Calculated properties

* MnGe<sub>4</sub> [Im-3m, no. 229]: DFT-r2SCAN (remark: doubtful) V/N 18.8 Å³/atom
* Sn4PbSi3 [R3m]: MS2 V/N 29.5 Å³/atom
* ZrSHCl [R3m, no. 160], -2.4% strain applied along the [1-100] axis: rVV10 V/N 17.1 Å³/atom
* CaZrO3 [R3c]: SG4 V/N 13.1 Å³/atom; vs measured: CaZrO3 (Pm-3m): volume = 12.99 Å³/atom (diffraction)
* ordered In<sub>0.25</sub>Ga<sub>0.25</sub>Al<sub>0.5</sub>P<sub>0.5</sub>Sb<sub>0.5</sub> [P2, no. 3], (001) plane strained biaxially by +2.4%: DFT-HSE06 V/N 26.4 Å³/atom
* ScPtNiCu [Pmmm, no. 47]: r²SCAN+SOC V/N 13.9 Å³/atom
* MgZn<sub>2</sub>In<sub>2</sub>Se<sub>6</sub> [P1, no. 1], (100) plane strained biaxially by +1%: MACE-MPA-0 (machine-learned potential) V/N 27.8 Å³/atom
* SrMg<sub>6</sub>In<sub>2</sub> [P4/mmm, no. 123]: BLYP V/N 27.1 Å³/atom